Computed values

1. cubic Ba₂NiReO₆ (Fm3̄m): r2SCAN meta-GGA (remark: the magnetic order is undecided) largest atomic magnetic moment 1.70 μ_B, μ0M 0.27 T, spin polarization ratio at the Fermi energy (absolute value) 100 %, min(E_non-FM) − EFM 2 meV per magnetic atom; vs experiment: saturation moment per atom = 0.1 μB; Ba2NiReO6 (six-layer hexagonal, P3m1): ordered moment = 1.6 μB (for Ni, along c, neutron powder diffraction)
2. cubic NbV₂O₇ (Pa3̄): r2SCAN meta-GGA (remark: the magnetic order is undecided) largest atomic magnetic moment 0.26 μ_B, μ0M 0.06 T, spin polarization ratio at the Fermi energy (absolute value) 60 %, min(E_non-FM) − EFM 4 meV per magnetic atom
3. tetragonal TmSc₂Bi (P4/mmm): r2SCAN meta-GGA theoretical density 7.68 g/cm3, energy relative to the most stable decomposition products 167 meV atom⁻¹, electronic density of states at the Fermi level N(EF) 0.78 per eV per atom
4. MgGa (I41/a): r2SCAN meta-GGA modulus of rigidity 23 GPa, tensile modulus 61 GPa
5. cubic Mg₃N₂ (Ia3̄): HSE06+D3 formation energy from the elements -0.92 eV per atom; vs experiment: formation enthalpy = -460.7 kJ/mol, or -0.955 eV/atom (298 K)
6. TlHfSe2 (P-3m1), start: PBEsol: G0W0@PBEsol quasiparticle renormalization factor Z at EF from G₀W₀ on top of PBEsol 0.708, reduction in band dispersion at EF by G₀W₀ corrections to PBEsol -3 %, occupied quasiparticle bandwidth from one-shot GW on PBEsol 8.71 eV
7. tetragonal Sc₂Mo (P4/nmm): DFT (PBEsol) theoretical density 5.04 g/cm3, energy relative to the most stable decomposition products 26 meV atom⁻¹, electronic density of states at the Fermi level N(EF) 1.33 per eV per atom
8. tetragonal MgZnS₂ (P4̄m2): AMSET (on r2SCAN's bands) electron mobility in the photodiode 195.6 cm2/V·s, mobility μp of holes in the photodiode material 15.8 cm2/V·s
9. monoclinic Ba₂YAg₅Se₆ (C2/m): r2SCAN meta-GGA computed VBM–CBM gap 1.46 eV
10. scheelite-type SrMoO4 (I41/a): HSE06 hybrid DFT κph(300 K) along a from HSE06 Boltzmann transport calculations 3.19 W/m-K, b-axis lattice thermal conductivity at 300 K (HSE06, phonon BTE) 3.19 W/m-K, BTE-predicted c-direction phonon thermal conductivity κph at 300 K in HSE06 2.76 W/m-K, thermal-conductivity-weighted median phonon mean free path at 300 K from HSE06 BTE calculations 11.5 nm, average lattice thermal conductivity without isotope scattering at 300 K from the Boltzmann transport equation using HSE06 3.09 W/m-K, relative contribution of four-phonon processes to the scattering of heat-carrying modes at 300 K, from the Boltzmann transport equation with HSE06 9.7 %; vs experiment: thermal conductivity = 4.04 W/(m K) (in the basal plane, 295 K, quoted from Flournoy and Brixner 1965), thermal conductivity = 4.16 W/(m K) (along c, 295 K, quoted from Flournoy and Brixner 1965)
11. Hf3N (R-3c): r2SCAN meta-GGA principal plasma energy ratio ħω_p,mid/ħω_p,max 0.68, planar-surface αs 49 %, light transmittance τv of a layer of thickness 10 nm under daylight illumination 26 %, −ε′/ε″ (633 nm) 0.00, power reflection coefficient at 633 nm 48 %, polarization contrast in reflectance at 633 nm 2 points
12. FeB-type TiSi: r2SCAN meta-GGA total magnetic moment per atom 0.00 μB/atom
13. rhombohedral Lu₂Co₃Al (R3̄m), without spin polarization: r2SCAN meta-GGA formation energy from the elements -0.22 eV per atom
14. Rb2V3O8 (P4bm): Boltzmann equation in r2SCAN+U off-diagonal share of the phonon thermal conductivity at 300 K in an r2SCAN+U BTE calculation 50.56 %, mode-averaged phonon linewidth normalized by frequency at 300 K in r2SCAN with a Hubbard U correction 7.0 %
15. Sr2ScGaO5 (Ima2): r2SCAN, of the electrons alone, at long wavelengths birefringence 0.033, n 1.911
16. calcite-type ScBO₃: r2SCAN meta-GGA optical permittivity ε_opt 3.63, minimum optical phonon frequency at q = 0 188 cm⁻¹, highest Γ-point phonon frequency including LO–TO splitting 1383 cm⁻¹, wavenumber of the lowest infrared-active vibration 188 cm⁻¹, static birefringence Δn(0) 0.107
17. Ti5Ge3 (P63/mcm): r2SCAN meta-GGA electron–phonon coupling constant times mean square phonon energy (r2SCAN, including any spin–orbit correction) 164 meV², ω_log (r2SCAN, with any SOC correction) 21.6 meV
18. LiNbO3-type MgTiO₃: a fit to the RPA's screening (on r2SCAN's bands) screening wave vector 1.43 Å⁻¹
19. Li2In5 (P4/mbm): r2SCAN meta-GGA modulus of rigidity 14 GPa, tensile modulus 37 GPa
20. pseudobrookite-type CoTi₂O₅: r2SCAN+U mean free path at which the normalized cumulative κph reaches 0.5 at 300 K in r²SCAN+U BTE calculations 56.6 nm, four-phonon contribution to the total scattering rate of heat-carrying phonons at 300 K (BTE, r2SCAN+U) 8.1 %
21. rhombohedral Y₄As₃ (R3̄m): r2SCAN+D4 formation energy from the elements -1.51 eV per atom
22. monoclinic Ag₂GeSeS₂ (Cc), bands: hse06, direction: fastest, kelvin: 300, field: 100, length: 50: ensemble Monte Carlo (on r2SCAN's valleys corrected by HSE06) average electron transit velocity for the first 50 nm traveled in a 100 kV/cm field 2.72 10⁷ cm/s, electron drift mobility in the field direction from Monte Carlo simulation 930 cm2/V·s
23. tetragonal ScNi₂Si₂ (I4/mmm): r2SCAN meta-GGA ħω_p (r²SCAN) 5.12 eV, r2SCAN resistivity of a square wire of width 8 nm at 300 K 17.8 uOhm cm, ρph(77 K) from Ziman's formula with r2SCAN 1.99 uOhm cm, Drude relaxation time at 300 K (r2SCAN) 11.6 fs, r2SCAN phonon-limited TCR at 300 K 0.387 % per K, ratio of the largest to the smallest principal resistivity calculated with r2SCAN 1.88
24. tetragonal MgZn₃Te₄ (I4̄2m), carriers: holes: PBEsol, with HSE06's band energies mobility of holes along the most favourable axis, computed using full matrix elements 100 cm2/V·s, μp in the basal plane of a uniaxial (tetragonal, trigonal or hexagonal) crystal 100 cm2/V·s, μp ∥ c (uniaxial crystal) 100 cm2/V·s, weighted hole mobility μ(m*_DOS/me)^(3/2) 79 cm2/V·s, hole momentum relaxation time 33 fs, thermopower magnitude at a hole density of 10¹⁸ cm⁻³ from the same model 440 uV/K